tetragonal La4InTe3 [I4/mmm, tetragonal] / r²SCAN+rVV10 / volume: 34.2 Å³ per atom
monoclinic KGaH3BP2O10 [C2/c, monoclinic] / r²SCAN / volume: 10.2 Å³ per atom
orthorhombic SrY2GeN4 [Cmcm, orthorhombic] / r²SCAN / volume: 14.8 Å³ per atom
orthorhombic VRhIr [Cmcm, orthorhombic] / r²SCAN / volume: 13.6 Å³ per atom
orthorhombic Y3Pd [Pnma, orthorhombic] / r²SCAN / volume: 28.3 Å³ per atom
trigonal RbNaNpF6 [P-31c, trigonal] / r²SCAN / volume: 20.4 Å³ per atom
hexagonal RaMnO3 [P63/mmc, hexagonal] / r²SCAN+U / volume: 14.5 Å³ per atom
CrCmO4 [I4122] / r²SCAN+U / volume: 14.1 Å³ per atom
cubic RuGe [Pm-3m, cubic] / r²SCAN / volume: 13.6 Å³ per atom
hexagonal YbRe2 [P63/mmc, hexagonal] / r²SCAN / volume: 18.0 Å³ per atom
monoclinic Sb2(SO4)3 [P21/c, monoclinic] / r²SCAN / volume: 14.9 Å³ per atom; vs experimental value: volume = 12.96 Å³/atom (diffraction)
monoclinic Rb3LaBi2S6 [C2/m, monoclinic] / r²SCAN+rVV10 / volume: 29.0 Å³ per atom